DFT results

Cs1 I1 O6 Pd1 [No. 149] by DFT-r2SCAN => calculated min. direct gap 2.020 eV
Ag3 Li1 O6 Ru2 [No. 12], (010) slab, 8.9 Å slab by r2SCAN+rVV10 => calculated band gap Eg 0.00 eV; vs experiment: bulk Ag3 Li1 O6 Ru2 (C2/m): band gap 0.1 eV (powder, optical conductivity)
Cd1 Cl2 S1 Sn1 [No. 63] by r2SCAN+rVV10 => cell volume per atom 24.6 A^3/atom
Cu2 Sc2 Zn3 [No. 12] by DFT-r2SCAN => electronic DOS in a window of about ±0.4 eV centered on the Fermi energy 0.554 states/eV per atom
ScCoNiGa [F-43m] by DFT-r2SCAN => lattice constant a 5.994 Å
Ta2VIr3Rh3Co3 [P-1] by DFT-r2SCAN => electronic DOS in a window of about ±0.4 eV centered on the Fermi energy 0.623 states/eV per atom, Voigt–Reuss–Hill shear modulus 174.9 GPa, VRH Young's modulus 438.7 GPa, energy of mixing ΔE_mix (reference states: VIrRhCo and TaIrRhCo, both in space group Pmmm) 12.38 meV per atom, VRH Poisson's ratio 0.254, speed of sound (longitudinal, polycrystalline) 5.904 km/s
Al2 As6 B1 Ga3 [No. 1], point defect Cd_Al (site 1 of 2), 1/4 substitution by DFT-r2SCAN => lattice constant a 3.903 Å, b-axis length 6.799 Å, c-axis length 10.46 Å, avg. dopant–NN distance (4 neighbors) 2.578 Å, volume change per atom 1.386 %
Ag1 Au1 La1 Pd1 [No. 160] by DFT-PBEsol => electronic DOS in a window of about ±0.2 eV centered on the Fermi energy 0.425 states/eV per atom, ⟨vF⟩ 5.273 10⁵ m/s, Voigt–Reuss–Hill shear modulus 24.29 GPa, VRH Young's modulus 66.70 GPa, stiffness matrix element C11 139.0 GPa, stiffness matrix element C12 85.57 GPa
Al3 Fe1 Sn2 Y3 [No. 189], (10-10) slab, 6.2 Å slab by mBEEF => electronic DOS in a window of about ±0.2 eV centered on the Fermi energy 0.786 states/eV per atom
BaBiS2F [P4/nmm], (100) surface, 8.4 Å film by r2SCAN+SOC => EA 4.06 eV
Al4 Cu1 Ni3 [No. 47], point defect Au_Cu, 1/4 substitution by optPBE-vdW => electronic DOS in a window of about ±0.4 eV centered on the Fermi energy 0.345 states/eV per atom
ZrNb2Mo2 [Cmcm] by DFT-PBEsol => electronic DOS in a window of about ±0.2 eV centered on the Fermi energy 1.102 states/eV per atom, Voigt–Reuss–Hill shear modulus 45.19 GPa, VRH Young's modulus 125.3 GPa, VRH Poisson's ratio 0.387, speed of sound (longitudinal, polycrystalline) 5.201 km/s, isotropic aggregate VS 2.235 km/s
Ag1 Pd5 Y2 [No. 139], neutral point defect Y_Pd (next to 8 Pd and 4 Y), 32-atom supercell, elemental reference states by DFT-PBEsol => formation energy E_f 1.65 eV
MgIn2Bi [P4/mmm], neutral Bi vacancy, 32-atom cell, from the pure elements by DFT-HSE06 (remark: doubtful: it includes the strain energy of another functional's geometry) => formation energy E_f 1.08 eV
Mo5 Nb6 Ru1 [No. 71], (001) slab, 6.8 Å slab by HISS (remark: doubtful: it includes the strain energy of another functional's geometry) => surface formation energy 3.35 J m⁻²
Co1 Ni1 [No. 187] by TPSS => electronic DOS in a window of about ±0.4 eV centered on the Fermi energy 1.091 states/eV per atom, spin polarisation near the Fermi level -71.03 %, largest atomic spin magnetic moment 1.692 Bohr magnetons; vs experiment: Co1 Ni1 (Fm-3m): ordered moment 1.8 μB (for Co, neutron diffraction)
KSrSb [P63/mmc], Cs substituting for K, 1 in 16 by TM => calculated max. energy gap near EF 0.633 eV, calculated HOMO-LUMO gap 0.633 eV
Rh2Pt3 [I4/mmm], (001) surface, 9.7 Å film by DFT-r2SCAN => surface formation energy 1.94 J m⁻²
Ag1 Ba1 Cu1 O2 [No. 15] by SevenNet-0 (machine-learned potential) => bulk modulus K 60 GPa
Cu2O [Pn-3m], Bi substituting for Cu, 1 in 16 by LDA+U (remark: doubtful: the moment doesn't fit the electron count, so bands are partly filled on this k-mesh) => total spin magnetic moment of the cell 1.834 Bohr magnetons, largest atomic spin magnetic moment 0.289 Bohr magnetons
In2 Sc1 Se4 [No. 166], ultrathin sheet, 2L by DFT (LDA) => vacuum work function 4.25 eV
CaO (burnt lime) by AFQMC => cell volume per atom 13.9 A^3/atom; vs experiment: volume 13.92 Å³/atom (300 K, diffraction)
Ni1 Pd5 [No. 123] by DFT-PBEsol => isotropic aggregate VS 2.386 km/s, elastic-constant Debye temperature TD 332.1 K
Cr1 Mo4 W4 [No. 69], (001) slab, 13.2 Å slab by DFT-HSE06 => calculated band gap Eg 0.00 eV
Ga1 Mg6 Zn1 [No. 38], neutral point defect V_Zn, 32-atom host supercell by DFT-r2SCAN => electronic DOS in a window of about ±0.4 eV centered on the Fermi energy 0.346 states/eV per atom
HfZr3NbN5 [Imm2], (010) surface, 6.8 Å film by DFT (LDA) => vacuum work function 2.75 eV
ZrAu3 [Pmmn] by DFT-HSE06 => electronic DOS in a window of about ±0.4 eV centered on the Fermi energy 0.383 states/eV per atom
Au1 Pd9 Ta2 [No. 123], neutral point defect Pd_Ta, 24-atom supercell, elemental reference states by DFT-HSE06 (remark: doubtful: it includes the strain energy of another functional's geometry) => formation energy E_f 2.28 eV
KNbO3 (potassium metaniobate) [No. 148], (11-20) slab, 10.9 Å slab by DFT-PBEsol => surface formation energy 0.44 J m⁻²
Al5 Cr2 Hf1 [No. 12], point defect Nb_Hf, 1/4 substitution by vdW-DF2 => electronic DOS in a window of about ±0.4 eV centered on the Fermi energy 0.750 states/eV per atom, spin polarisation near the Fermi level 25.13 %, total spin magnetic moment of the cell 19.91 Bohr magnetons, largest atomic spin magnetic moment 2.580 Bohr magnetons
Al3 Fe4 V1 [No. 123], point defect Cu_Fe (14-fold site), 1/16 substitution by DFT-PBEsol (remark: doubtful) => total spin magnetic moment of the cell 4.513 Bohr magnetons
Cu1 S2 Y1 [No. 19], point defect N_S (site 1 of 2), 1/16 substitution by DFT-r2SCAN => ΔE_sub 2.44 eV